Simulation summary

1. monoclinic LaAuO3 [No. 11], Co-for-Au substitution, 1 in 6: r²SCAN lattice constant a 3.970 Å, lattice constant b 6.567 Å, lattice constant c 6.167 Å, mean distance from the doped site to its 4 nearest neighbours 1.842 Å, change in volume per atom -1.323 %
2. tetragonal RuNi4(1 1 0) slab [No. 87], 11.9 Å film: BLYP density of states within about 0.2 eV of the Fermi level 1.726 states/eV per atom
3. triclinic Y3Rh4In7 [No. 2], neutral antisite Y on the Rh sublattice (9-fold site), 28-atom cell: r²SCAN mean outward shift of the defect site's first shell of neighbours 0.193 Å, largest shift of a host atom 0.759 Å
4. monoclinic W4Mo3(1 1 0) slab [No. 12], 8.6 Å film: HSEsol (remark: doubtful: it includes the strain energy of another functional's geometry) surface energy 4.09 J/m²
5. orthorhombic Ti2RuCoSi2(1 0 0) slab [No. 31], 3.8 Å film: HSEsol calculated band gap 0.00 eV
6. InGa2Sn [P4/nmm]: TM (remark: doubtful: it includes the strain energy of another functional's geometry) formation energy 0.02 eV per atom
7. La3Ta2N6 [I4/mmm]: PBEsol formation energy -1.52 eV per atom
8. AgCu3Al6 [P3m1]: PBEsol density of states within about 0.4 eV of the Fermi level 0.289 states/eV per atom
9. tetragonal LaRhPF(1 0 0) slab [No. 129], 3.9 Å film: r²SCAN (remark: doubtful) work function 3.64 eV
10. Ti3Pd [Pm-3n], Ag substituting for Pd, 1 in 8: r²SCAN density of states within about 0.4 eV of the Fermi level 1.233 states/eV per atom
11. AgNCO [P21/m], Be substituting for N, 1 in 12: r²SCAN+D3(BJ) mean distance from the doped site to its nearest neighbour 1.664 Å, change in volume per atom 2.406 %
12. monoclinic VPt3(1 0 0) slab [No. 11], 9.4 Å film: r²SCAN surface energy 1.97 J/m²
13. orthorhombic SrAg2GeS4 [No. 31]: HSE06 calculated band gap 2.44 eV [measured: SrAg2GeS4 (tetragonal): band gap 1.73 eV]
14. monoclinic Rb2BaO2 [No. 12], N-for-O substitution, 1 in 14: HISS (remark: doubtful: the moment doesn't fit the electron count, so bands are partly filled on this k-mesh) calculated widest gap near the Fermi level 0.826 eV, calculated gap between filled and empty levels 0.000 eV, net spin moment of the cell 2 μB, largest spin moment on one atom 1.749 μB
15. orthorhombic Sc8Ag4Zn3Cd [No. 42]: PET-OMat-S (machine-learned potential) bulk modulus 75 GPa
16. In3Ga5P7As [Cm], neutral In vacancy (site 2 of 3), 32-atom cell, from the pure elements: HSE06 (remark: doubtful: it includes the strain energy of another functional's geometry) formation energy 4.81 eV
17. monoclinic InAl2P3 [No. 9]: PET-OMAD-S (machine-learned potential) bulk modulus 76 GPa
18. trigonal GaAlAs2(11-20) slab [No. 164], 11.2 Å film: r²SCAN+rVV10+SOC density of states within about 0.2 eV of the Fermi level 0.324 states/eV per atom
19. monoclinic Ni5Al2Ge [No. 12]: HLE17 density of states within about 0.4 eV of the Fermi level 0.498 states/eV per atom
20. Hf5N4 [I4/m], (100) surface, 14.2 Å film: HSE12 (remark: doubtful: it includes the strain energy of another functional's geometry) surface energy 2.25 J/m²
21. K2PtI3Br [Amm2]: TPSS (remark: doubtful: it includes the strain energy of another functional's geometry) energy of mixing from K2PtBr4 and K2PtI4 in the P4/mmm structure 1.676 meV/atom
22. monoclinic InGa3Al2Sb6 [No. 5]: evGW0@r²SCAN calculated widest gap near the Fermi level 1.208 eV, calculated gap between filled and empty levels 1.208 eV
23. monoclinic CaCdI4 [No. 12], 2D slab, 1 layer: r²SCAN+D3(BJ) formation energy -1.46 eV per atom
24. rock-salt CaO [No. 225], Pt-for-Ca substitution, 1 in 16: HSE06 calculated widest gap near the Fermi level 2.641 eV, calculated gap between filled and empty levels 2.641 eV, net spin moment of the cell 2 μB, largest spin moment on one atom 1.347 μB [measured: undoped CaO (Fm-3m): band gap 7.0 eV]
25. rhombohedral ZnSiO3 [No. 160], N-for-O substitution (site 1 of 3), 16.7% N: r²SCAN net spin moment of the cell 1 μB, largest spin moment on one atom 0.553 μB
26. monoclinic Y4Ir4Ga [No. 12], neutral vacant Y site (6-fold site), 27-atom cell, from the pure elements: TM (remark: doubtful: it includes the strain energy of another functional's geometry) formation energy 4.42 eV
27. FeCo4Ni7 [P-1], (001) surface, 12.0 Å film: HSE03 density of states within about 0.2 eV of the Fermi level 0.226 states/eV per atom, spin polarisation near the Fermi level -10.98 %, largest spin moment on one atom 3.355 μB
28. monoclinic Cu4Ga3AlO8 [No. 10]: r²SCAN+D3(BJ) calculated widest gap near the Fermi level 1.582 eV, calculated gap between filled and empty levels 1.582 eV
29. hexagonal Co2AgAl(11-20) slab [No. 187], 5.3 Å film: r²SCAN+rVV10 net magnetic moment 0.78 μB per atom
30. orthorhombic V3RuRh4 [No. 38]: HISS (remark: doubtful: the cells may be in different spin or electronic states, so their differences needn't come from the stated change) density of states within about 0.4 eV of the Fermi level 0.522 states/eV per atom
31. tetragonal NbRh2Zn(1 0 0) slab [No. 139], 4.0 Å film: optB88-vdW work function 4.95 eV
32. tetragonal Ti2Co3Al [No. 123], neutral vacant Co site (next to 4 Al and 4 Ti), 24-atom cell, from the pure elements: r²SCAN formation energy 1.94 eV